First-principles data

[hybrid DFT (HSE06)] germanium ditelluride (GeTe2) (C2/c), (001) slab, film 14.4 angstroms in thickness: calculated smallest valence-to-conduction band gap at the same k-point = 1.194 eV
[DFT (PBEsol)] NiBaGe2 (R-3m): electronic density of states near the Fermi level (within about 0.2 eV) = 0.439 states/eV per atom, average Fermi velocity = 5.178 10⁵ m/s
[r2SCAN+rVV10] MnBi2ZnO6 (R3): largest on-site spin moment = 2.599 μB
[hybrid DFT (HSE06)] ZrMoZn4 (F-43m): electronic density of states near the Fermi level (within about 0.4 eV) = 0.411 states/eV per atom
[MACE-MPA-0 (machine-learned potential)] 1T-tantalum disulphide (P-3m1), substitutional In on the Ta site, on 1 of 9 sublattice sites (remark: doubtful: it includes the strain energy of another functional's geometry): energy of substitution = 2.60 eV
[DFT (r2SCAN)] Co3Ni2Si5 (P4/mmm), (110) surface, 3.9 Å film: surface energy σ = 0.98 J m⁻²
[hybrid DFT (HSE06)] Y3Ge2 (P4/mbm): calculated band gap = 0.00 eV
[DFT (r2SCAN)] Al2BeSiN4 (I-42m), substitutional Cd on the Al site, on 1 of 16 sublattice sites: net spin magnetic moment per cell = 1 μB, largest on-site spin moment = 0.129 μB
[DFT (LDA)] Zr3NiO (Cmcm), Ge substituting for Ni, 1 in 6: electronic density of states near the Fermi level (within about 0.4 eV) = 0.733 states/eV per atom
[DFT (LDA)] AgCsBr2, (100)-oriented film, with a thickness of about 10 Å: CBM depth below vacuum = 3.58 eV
[HISS] SnNi2Pu2 (P4/mbm), (100) slab, film 7.0 angstroms in thickness (remark: not the ground state): calculated band gap = 0.00 eV
[SG4] Pb8Te, (001)-oriented film, with a thickness of about 10 Å: E_vac − EF = 3.69 eV
[DFT (r2SCAN)] Al4AgCo2Ir (R-3m), (11-20) slab, film 8.4 angstroms in thickness: electronic density of states near the Fermi level (within about 0.2 eV) = 0.481 states/eV per atom
[SevenNet-0+D3(BJ) (machine-learned potential)] Zr2Hf2SSe7 (P3m1), neutral Hf self-interstitial, 48-atom host supercell, chemical potentials taken from the elemental phases: energy of formation = -1.57 eV
[r2SCAN+rVV10] AlGa4Sb5 (I-4m2), substitutional Te on the Sb site (site 1 of 3), on 1 of 15 sublattice sites (remark: doubtful: it includes the strain energy of another functional's geometry): energy of substitution = 0.58 eV
[hybrid DFT (HSE06)] CuPt2 (P63/mmc), (0001) slab, film 6.6 angstroms in thickness (remark: doubtful): electronic density of states near the Fermi level (within about 0.2 eV) = 0.339 states/eV per atom
[DFT (r2SCAN)] Sc4CuAg3O8 (Imm2): calculated band gap = 2.14 eV
[HISS] InRu4Sc5 (P4/mmm), (101) slab, film 9.4 angstroms in thickness (remark: doubtful: it includes the strain energy of another functional's geometry): surface energy σ = 2.15 J m⁻²
[DFT (PBEsol)] Al4Ir5W (P4/mmm), (110) slab, film 6.2 angstroms in thickness: electronic density of states near the Fermi level (within about 0.2 eV) = 0.646 states/eV per atom
[mTASK] SnZn2SiN4 (I-4), neutral Sn vacancy, 40-atom supercell: net spin magnetic moment per cell = 4 μB, largest on-site spin moment = 0.636 μB
[HSE12s] inverse spinel diiron nickel tetraoxide (Imma), neutral O vacancy (next to 2 Fe and 2 Ni), 28-atom supercell (remark: doubtful): calculated maximum gap around the Fermi energy = 1.313 eV
[DFT (PBEsol)] AuCaSb (P63mc): length of lattice vector a = 4.652 Å, c = 7.586 Å, density = 8.383 g/cm3, nearest-neighbor distance averaged over all atoms = 2.865 Å, shortest interatomic distance = 2.771 Å
[AM05] Pt2Bi3Te (P-3), P substituting for Te, 1 in 6 (remark: doubtful: it includes the strain energy of another functional's geometry): energy of substitution = 0.50 eV
[DFT (r2SCAN)] GaMg2 (P63/mmc), (10-11) slab, film 10.6 angstroms in thickness: calculated band gap = 0.00 eV
[BEEF-vdW] Pb3Zr5Sb (P63/mcm), neutral antisite Pb on the Zr sublattice (8-fold site), 36-atom supercell: electronic density of states near the Fermi level (within about 0.4 eV) = 0.595 states/eV per atom
[DFT (PBEsol)] Bi2S3O12 (C2/c), substitutional Ge on the Bi site, on 1 of 4 sublattice sites (remark: doubtful: differences from other cells or methods may come from unequal k-meshes, smearings or other settings): largest on-site spin moment = 0.205 μB
[DFT (r2SCAN)] CuY2Mg3 (R-3m), substitutional Ca on the Y site, on 1 of 8 sublattice sites: electronic density of states near the Fermi level (within about 0.4 eV) = 0.776 states/eV per atom
[SOGGA] Zn2CuBa (R-3m), (11-20) slab, film 8.5 angstroms in thickness: E_vac − EF = 2.78 eV
[rVV10] tantalum(IV) telluride (TaTe2) (P-6m2), atomically thin sheet, 1 monolayer: calculated band gap = 0.00 eV [lab value: bulk TaTe2 (C2/m): band gap = 0 eV (metallic, no gap)]
[DFT (r2SCAN)] Ga6InP5As2 (R3m), neutral P vacancy (site 1 of 5), 42-atom supercell (remark: doubtful: the moment doesn't fit the electron count, so bands are partly filled on this k-mesh): net spin magnetic moment per cell = 0.875 μB, largest on-site spin moment = 0.096 μB
[hybrid DFT (HSE06)] Ge3O4 (Pbam), (010) surface, 16.7 Å film: CBM depth below vacuum = 3.58 eV
[hybrid DFT (HSE06)] GaNiFeMn (F-43m): electronic density of states near the Fermi level (within about 0.4 eV) = 0.814 states/eV per atom, spin polarization near EF = -68.72 %, largest on-site spin moment = 3.998 μB